DFT results

## ScGe<sub>2</sub>BiTe<sub>5</sub> (P3m1)
GLLB-SC results
average electron effective mass: 0.29 mₑ

## Ac<sub>2</sub>S<sub>2</sub>Te (P-3m1)
SOGGA results
formation energy per atom: -2.0 eV atom⁻¹

## Pb4SSeTe2 (Imma)
r2SCAN results
longest center-to-vertex distance in the S coordination polyhedron: 3.049 Å

## zircon-type lutetium orthovanadate (I4<sub>1</sub>/amd), (001) in-plane biaxial strain of +1.5%
HSE06 results
calculated minimum vertical band gap: 4.588 eV
strain-induced change in total energy: 4.280 meV atom⁻¹
average of the two in-plane principal stresses (tension taken as positive): 3.571 GPa
lab value: unstrained LuVO4 (I41/amd): band gap = 3.76 eV (optical absorption)